At the r2SCAN level, D019 MgCd3 shows a cell volume per atom of 20.9 Å³/atom. Measurements on it find a volume of 21.22 Å³/atom (diffraction).

At the anisotropic Eliashberg theory in PBEsol level, Ru2ZrGa (space group Fm-3m) shows a superconducting critical temperature T_c (anisotropic Migdal–Eliashberg) of 0.8 K.

According to HSE06, orthorhombic Ca2AsH (space group Cmcm, no. 63) has a net spin moment of 0.00 μ_B/atom.

At the r2SCAN level, Ca2Ti3O8 (space group P2/m) shows a net spin moment of 0.00 μ_B/atom.

At the PBEsol level, hexagonal InTi4N3 (space group P6_3/mmc, no. 194) shows a majority-minus-minority spin polarisation of the current of 0.0 %.

At the r2SCAN level, MoPt2-type VPt2 shows a density ρ of 16.79 g cm⁻³, an energy relative to the most stable decomposition products of -40 meV per atom, a cohesive energy per atom of 5.96 eV/atom and a DOS at E_F of 0.55 per eV per atom.

According to perturbation theory (r²SCAN), hexagonal YHTe (space group P-6m2, no. 187) (temperature: 300, bands: hse06, carriers: electrons, doping: 19) has a high-frequency dielectric constant ε_∞ used in the AMSET calculation of 9.5.

According to PBE, RbSr(CO3)F (space group P-6m2) has a density ρ of 3.47 g cm⁻³, an energy relative to the most stable decomposition products of -19 meV per atom and a cohesive energy per atom of 5.40 eV/atom.

According to r²SCAN, static, by perturbation theory, rhombohedral NaPbF3 (space group R3c, no. 161) has a static Kurtz–Perry coefficient d_KP of 1.53 pm/V and a static-limit second-order nonlinear coefficient d for identical polarisations at the optimum orientation of 2.75 pm/V.

According to r2SCAN, tetragonal Li2SiAs2 (space group P-4m2, no. 115) has a ΔH_f of -0.35 eV/atom.

At the PBEsol level, trigonal SrSnGe (space group P3m1, no. 156) shows a cell volume per atom of 28.4 Å³/atom.

According to HSE06, orthorhombic potassium plumbate (K2PbO3) (space group Cmc2_1, no. 36) has a computed bandgap energy of 2.74 eV.

At the r²SCAN+rVV10 level, orthorhombic KThSe4 (space group Cmmm, no. 65) shows a net spin moment of 0.00 μ_B/atom.

According to HSE06, orthorhombic PtSnS (space group Pca2_1, no. 29) has a ΔH_f of -0.68 eV/atom.

At the r2SCAN level, monoclinic La3Si2O8Cl (space group C2/c, no. 15) shows a maximum phonon frequency ω_max at the Gamma point (no NAC) of 1017 1/cm, a position of the strongest Raman peak between 700 and 1400 cm⁻¹ of 833 1/cm, a Raman efficiency of the most intense line between 700 and 1400 cm⁻¹ of 33.1 10⁻⁹ per cm and steradian, a total Raman scattering efficiency in the 700–1400 cm⁻¹ range (excluding LO modes) of 58.6 10⁻⁹ per cm and steradian and a fraction of the full spectrum's integrated Raman intensity due to the strongest line from 700 to 1400 cm⁻¹ of 14 %.

According to r²SCAN with the coupling to phonons, orthorhombic YAlGe (space group Cmcm, no. 63) has a Sommerfeld constant γ from r2SCAN of 2.50 mJ/(mol K²).

At the r2SCAN level, trigonal Li2VO2 (space group P-3m1, no. 164) shows a density ρ of 3.73 g cm⁻³, an energy relative to the most stable decomposition products of 100 meV per atom and a cohesive energy per atom of 4.77 eV/atom.

According to r²SCAN+rVV10, orthorhombic LaPtAlSi (space group Cmcm, no. 63) has a cell volume per atom of 20.2 Å³/atom.

According to a fit to the RPA's screening (on r²SCAN's bands), tetragonal thallium fluoride (TlF) (space group P4/nmm, no. 129) has a reciprocal screening length of 1.23 Å⁻¹.

At the r²SCAN+rVV10 level, trigonal Mg2Os(CN)6 (space group P-31m, no. 162) shows a density ρ of 3.18 g cm⁻³, an energy relative to the most stable decomposition products of 155 meV per atom and a cohesive energy per atom of 6.09 eV/atom.

According to r²SCAN+rVV10, RbTlO2 (space group R-3m) has a cell volume per atom of 16.6 Å³/atom.

According to r2SCAN, Cs3AuGe4 (space group Pmmn) (temperature: 300) has a Γ_4ph/Γ_total of heat-carrying phonons at 300 K (r2SCAN, BTE) of 17 % and a κ-weighted median phonon MFP (r2SCAN, BTE, 300 K) of 12.3 nm.

At the r2SCAN level, tetragonal LaPdSi3 (space group I4mm, no. 107) shows a G of 58 GPa and an elastic modulus of 148 GPa.

According to r2SCAN, trigonal Li2MgSn3 (space group P-3m1, no. 164) has a density ρ of 5.04 g cm⁻³, an energy relative to the most stable decomposition products of 64 meV per atom, a cohesive energy per atom of 2.66 eV/atom and a DOS at E_F of 0.31 per eV per atom.

According to r2SCAN, orthorhombic CaGa (space group Cmcm, no. 63) has a phonon-limited resistivity at 300 K along the most conductive direction (r2SCAN) of 21.42 uOhm cm, a maximum-to-minimum directional resistivity ratio from the r²SCAN functional of 4.4, an electrical resistivity due to phonon scattering at 77 K, calculated with Ziman's formula and the r2SCAN functional of 8.33 uOhm cm, a phonon-limited (1/ρ)(dρ/dT) at T = 300 K from r2SCAN of 0.346 % per K, a Drude momentum relaxation time at T = 300 K calculated with r²SCAN of 6.9 fs and an intraband plasma energy at the r2SCAN level of 4.19 eV.

According to r²SCAN+rVV10, orthorhombic Ca2YAgSe4 (space group Cmmm, no. 65) has a ΔH_f of -1.86 eV/atom.

According to r2SCAN, hexagonal Sr2GaSi3 (space group P-6m2, no. 187) has a ΔH_f of -0.46 eV/atom.

At the r²SCAN+D4 level, monoclinic YSeCl (space group P2_1/m, no. 11) shows a net spin moment of 0.00 μ_B/atom.

At the r²SCAN, of the electrons alone, at long wavelengths level, lambda-tantalum pentoxide (space group Pbam, no. 55) shows an index of refraction (n) of 2.306 and a birefringence of 0.326. When Ta2O5 (phase not stated) is measured, the refractive index is 2.27 (at 488 nm).

According to r2SCAN, tetragonal KNb3O7 (space group I-4m2, no. 119) has a net spin moment of 0.00 μ_B/atom.

According to HSE06, tetragonal CsRb4SbTe (space group P4/mmm, no. 123) has a computed smallest valence-to-conduction band separation at the same k-point of 1.13 eV.

According to r2SCAN, Cd6In5 (space group P4/mmm) has a cell volume per atom of 24.6 Å³/atom.